DFT results

Crystal, Symmetry, System, experimental value, Method, Remark, Result
N2SrZn2, "P-3m1, trigonal", "temperature: 300, grain: 1", -, "Boltzmann equation in PET-MAD, on a structure that the potential relaxed and DFT didn't", -, "mean lattice thermal conductivity at 300 K by the Boltzmann equation in a learned potential 8.78 W/(m K); lattice thermal conductivity in its best direction at 300 K by the Boltzmann equation in a learned potential 9.17 W/(m K); lattice thermal conductivity in its worst direction at 300 K by the Boltzmann equation in a learned potential 8.59 W/(m K); ratio of the best direction's lattice thermal conductivity to the worst's at 300 K by the Boltzmann equation in a learned potential 1.07; mean lattice thermal conductivity with one isotope of each element at 300 K by the Boltzmann equation in a learned potential 9.03 W/(m K); mean width of the phonons, as a share of their frequency, at 300 K by the Boltzmann equation in a learned potential 2.98 %"
Cu2HgSeSnTe3, "Cm, monoclinic", temperature: 300, -, Boltzmann equation in the hybrid HSE06, -, "mean width of the phonons, as a share of their frequency, at 300 K by the Boltzmann equation in HSE06 3.23 %; share of the lattice thermal conductivity that is tunnelling between modes at 300 K by the Boltzmann equation in HSE06 3.42 %"
MnSe4Ti, "P-3m1, trigonal", -, -, r2SCAN, the magnetic order is undecided, net magnetic moment 0.50 μB per atom
Ge4Pd3, "R-3m, rhombohedral", (10-14) slab, -, PBEsol, -, work function 4.59 eV
CdGeTe4Tl2, "I-42m, tetragonal", -, -, r²SCAN+rVV10, -, "density-of-states mass of the electrons 0.61 mₑ; density-of-states mass of the holes 0.58 mₑ; electrons' least distance to the next band, among the states near their edge 0.86 eV; electron mass in the lightest direction 0.23 mₑ; electron mass in the heaviest direction 0.24 mₑ; distance from the electrons' edge to the other spin's 0.00 eV"
N2SiTa3, "P6_3/mmc, hexagonal", -, -, r2SCAN, -, shear modulus 63 GPa; Young's modulus 176 GPa
Sc6MgIr5, Immm, -, -, r2SCAN, -, bulk modulus 151 GPa
Be3Se4Zn, "I-42m, tetragonal", -, -, r2SCAN, -, volume 18.5 Å³ per atom
MgZn2Se3, Cc, -, -, r2SCAN, -, volume 23.9 Å³ per atom
S4Sn3Sr, "Pm, monoclinic", -, -, r2SCAN, -, formation energy -0.95 eV per atom
Ruddlesden-Popper Ca4O10Ti3, -, -, -, r²SCAN+rVV10, -, net magnetic moment 0.00 μB per atom
BaIn4Te7, "Pmn2_1, orthorhombic", -, -, HSE06, -, calculated least direct gap 1.59 eV
AlLa2Ni4Si3, "P-4m2, tetragonal", -, -, "r²SCAN, quasi-harmonic to first order", -, mean linear thermal expansion at 300 K by r2SCAN 10.86 10⁻⁶/K; mean linear thermal expansion from 300 to 1000 K by r2SCAN 11.6 10⁻⁶/K; mean Grüneisen parameter at 300 K by r2SCAN 1.68; thermal pressure coefficient at 300 K by r2SCAN 3.98 MPa/K
GaMg4Na, "Pmma, orthorhombic", -, -, "r²SCAN, from the optical spectrum", -, plasma energy of the free electrons 3.95 eV
O9Ta3Y, "P2_1/m, monoclinic", -, -, Boltzmann equation in r²SCAN, -, "share of the lattice thermal conductivity that is tunnelling between modes at 300 K by the Boltzmann equation in r2SCAN 10.06 %; ratio of the best direction's lattice thermal conductivity to the worst's at 300 K by the Boltzmann equation in r2SCAN 1.86; lattice thermal conductivity in its worst direction at 300 K by the Boltzmann equation in r2SCAN 4.40 W/(m K); mean width of the phonons, as a share of their frequency, in r2SCAN at 300 K 2.2 %; mean lattice thermal conductivity at 300 K by the Boltzmann equation in r2SCAN 5.87 W/(m K)"
LiS4Ti2, "C2/m, monoclinic", -, -, r2SCAN, -, "phonon-limited resistivity at 300 K along the best direction in r2SCAN, with any correction for spin-orbit coupling 49.98 μΩ cm"
LaCrOS2, Pnma, -, -, r2SCAN, -, calculated Kane energy of the transition across the least direct gap 0.00 eV
AlCo3Ge3Ni, "R3, rhombohedral", -, -, r2SCAN, -, shear modulus 94 GPa; Young's modulus 240 GPa
ordered Ga0.5Al0.5As0.5P0.5, "R3m, rhombohedral", -, -, r2SCAN, -, electronic permittivity by r2SCAN 9.02
Rb2GeTeO6, R3, -, -, r2SCAN, -, formation energy -1.62 eV per atom
Ag6Cl12Os, "R-3, rhombohedral", -, -, r²SCAN+rVV10, -, formation energy -0.67 eV per atom
Al13Ba7, "P-3m1, trigonal", -, -, r2SCAN, -, shear modulus 31 GPa; Young's modulus 73 GPa
MgRh2, "Pnma, orthorhombic", -, -, "r²SCAN+rVV10, from the Fermi surface", -, mean plasma frequency 3.27 eV
zircon-type erbium orthovanadate, -, -, -, HSE06, -, formation energy -3.17 eV per atom
In4IrLi3, "I4/mmm, tetragonal", (1 0 0) slab, -, r²SCAN+rVV10, -, work function 3.81 eV
GaHf3N2, "P6_3/mmc, hexagonal", -, -, "the Boltzmann equation for a metal (on r²SCAN's electron-phonon coupling, with PBEsol's spin-orbit correction)", -, "mean free path of electrons at 300 K in r2SCAN, with any correction for spin-orbit coupling 3.7 nm; phonon-limited resistivity at 300 K 60.66 μΩ cm; resistivity at 300 K of a square wire 8 nm wide in r2SCAN, with any correction for spin-orbit coupling 75.7 μΩ cm; Drude lifetime of the electrons at 300 K in r2SCAN, with any correction for spin-orbit coupling 8.9 fs; ratio of the highest to the lowest resistivity by direction in r2SCAN, with any correction for spin-orbit coupling 1.10; phonon-limited resistivity at 300 K along the best direction in r2SCAN, with any correction for spin-orbit coupling 58.80 μΩ cm"
TaV3Ga2C2, P3m1, -, -, r2SCAN, -, bulk modulus 191 GPa
stannite Cu2GeHgTe4, -, -, -, r²SCAN+rVV10, -, free path beyond which half of the heat is carried at 300 K by the Boltzmann equation in r2SCAN 77.2 nm; share of the heat-carrying phonons' scattering that is by four-phonon collisions at 300 K by the Boltzmann equation in r2SCAN 22.0 %
bismuth oxyiodate (BiO(IO3)), "Pca2_1, orthorhombic", -, "volume = 14.96 Å³/atom (296 K, diffraction)", r²SCAN+D4, -, volume 14.8 Å³ per atom
K2Te3Zr, "P2_1/c, monoclinic", -, -, r²SCAN+rVV10, -, net magnetic moment 0.00 μB per atom
Pt3Si4, "C2/m, monoclinic", -, -, "r²SCAN, from the optical spectrum", -, plasma energy of the free electrons 6.34 eV
CuInLu, "P-62m, hexagonal", -, -, "r²SCAN+rVV10, from the Fermi surface", -, mean plasma frequency 4.08 eV